First-principles data

DFT (LDA) run on Sn4HfGe3N8 (Pm, No. 6) finished: calculated band gap = 0.90 eV
PBE+D3(BJ) run on Sb2S3 (C2/m, No. 12) finished: lattice constant a = 14.02 Å, lattice constant b = 3.796 Å, lattice constant c = 9.000 Å, density = 4.735 g/cm³, mean distance to the nearest neighbour = 2.514 Å, β of the conventional cell = 95.64 °; vs experimental value: Sb2S3 (stibnite, Pnma): density = 4.63 g/cm³ (specific gravity of mineral)
DFT (PBE) run on Ge3N4 (I-43d, No. 220), oxygen atom occupying a nitrogen lattice site, 1 in 16 finished: calculated widest gap near the Fermi level = 1.076 eV, calculated gap between filled and empty levels = 0.000 eV
PBE+D3(BJ) run on ordered SbTe0.5Se0.5 (P3m1, No. 156), chlorine atom occupying a tellurium lattice site (site 2 of 3), 1 in 9 (remark: doubtful) finished: substitution energy = -0.13 eV
DFT (PBEsol) run on WC-type NbN(11-20), 11.7 Å film finished: calculated band gap = 0.00 eV; vs experimental value: bulk NbN (δ, cubic, Fm-3m): band gap = 0 eV (a metal, no gap)
DFT (LDA) run on ordered GaTe0.5Se0.5 (P-6m2, No. 187) finished: calculated gap between filled and empty levels = 0.048 eV
GFN1-xTB (tight binding) run on Cu, neutral interstitial copper, 27-atom cell, from the pure elements finished: defect formation energy = 2.25 eV
DFT (PBE) run on InGaS3 (R3c, No. 161), tin atom occupying an indium lattice site, 1 in 6 (remark: doubtful: the moment doesn't fit the electron count, so bands are partly filled on this k-mesh) finished: net spin moment of the cell = 0.704 μB, largest spin moment on one atom = 0.083 μB
PBE+D3(BJ) run on NbWMo2S8 (P3m1, No. 156), neutral molybdenum vacancy (site 2 of 2), 36-atom cell finished: density of states within about 0.4 eV of the Fermi level = 0.428 states/eV per atom
SevenNet-l3i5 (machine-learned potential) run on GaAl5N6(10-10) (P31m, No. 157), 4.7 Å film finished: surface energy = 2.30 J/m2
HSEsol run on rock salt LiCl(001), 7.6 Å film finished: calculated smallest direct gap = 7.096 eV; vs experimental value: bulk LiCl (Fm-3m): optical gap = 8.6 eV (lowest absorption peak)
DFT (PBE) run on AgAu7 (Fm-3m), Pd substituting for Au (next to 2 Ag and 10 Au), 1 in 28 finished: substitution energy = -0.28 eV
DFT (PBE) run on Ta2O5(010) (Cmmm, No. 65), 13.1 Å film finished: calculated band gap = 1.00 eV; vs experimental value: bulk Ta2O5 (phase not stated): band gap = 4.0 eV
DFT (LDA) run on ScAlO3 (R-3, No. 148) finished: energy of formation = -3.67 eV/atom
PET-OMAD-S (machine-learned potential) run on ZrGeSi4N8 (Pm, No. 6) finished: energy of formation = -0.98 eV/atom
DFT (PBEsol) run on ordered Sn0.5Si0.5O2(100) (C2, No. 5), 10.0 Å film finished: ionization energy = 6.62 eV
DFT (PBEsol) run on Na2LiSbO4 (P-6m2, No. 187), zinc atom occupying a lithium lattice site, under -1% of biaxial strain in the (0001) plane (on the ordered crystal's own axes), 1 in 4 finished: substitution energy = -0.45 eV
DFT (PBEsol) run on Si3P4 (I-43d), neutral P vacancy, 28-atom cell, Si-rich (remark: doubtful: it includes the strain energy of another functional's geometry) finished: defect formation energy = 1.99 eV
DFT (PBE) run on Y2Pt2BiSb (R3m, No. 160) (remark: without LO-TO splitting) finished: top optical phonon = 184 cm-1
DFT (r2SCAN) run on ZrTa4C5 (R-3m) finished: lattice constant a = 3.187 Å, lattice constant c = 39.03 Å
DFT (PBEsol) run on rock salt CsBr(001) (Fm-3m, No. 225), 3.6 Å film finished: mean distance to the nearest neighbour = 3.600 Å, distance between the film's outermost nuclei = 0.000 Å, shortest distance between two atoms = 3.600 Å
SevenNet-l3i5 (machine-learned potential) run on HfMoCo2Si2 (Pmn2_1, No. 31) finished: volume = 13.5 Å³/atom
rev-vdW-DF2 run on ScGeBiTe4 (R3m, No. 160), 2D sheet, 1 layer (remark: doubtful) finished: electron affinity = 5.04 eV
DFT (PBE) run on ordered Sn0.25Ge0.25Si0.5O2 (Cmm2, No. 35), neutral oxygen vacancy (next to 1 Ge and 2 Si), 24-atom cell, from the pure elements (remark: doubtful: it includes the strain energy of another functional's geometry) finished: defect formation energy = 4.17 eV
DFT (PBEsol) run on ordered Mg0.5Zn0.5O(11-20) (P3m1, No. 156), 8.2 Å film finished: surface energy = 1.24 J/m2
DFT (PBEsol) run on MoS3 (Imma, No. 74), neutral molybdenum on the sulfur site (2-fold site), 32-atom cell finished: mean outward shift of the defect site's first shell of neighbours = 0.006 Å, largest shift of a host atom = 0.817 Å
BLYP run on Sb2STe2 (R3m, No. 160) finished: hole mass (harmonic mean over directions) = 0.140 m_e
DFT (PBEsol) run on MgZnCd4O6 (Cm, No. 8) (remark: doubtful: the gap is so narrow that the bands may be inverted) finished: hole mass (harmonic mean over directions) = 0.240 m_e
DFT (LDA) run on LiMg2Ga(110) (Fm-3m, No. 225), 9.2 Å film finished: surface energy = 0.72 J/m2
HSE06@PBE run on LiGaO2(001) (P4_12_12, No. 92), 6.4 Å film finished: ionization energy = 7.74 eV
MACE-MPA-0 (machine-learned potential) run on tetragonal rutile VO2 (remark: doubtful: it relaxed to a cell whose proportions differ from the given one's by over 8%) finished: volume = 10.3 Å³/atom; vs experimental value: volume = 9.77 Å³/atom (diffraction)
DFT (PBE) run on Ti3GeO8 (Cm, No. 8), neutral oxygen vacancy (site 4 of 8), 36-atom cell, from the pure elements (remark: doubtful: it includes the strain energy of another functional's geometry) finished: defect formation energy = 3.69 eV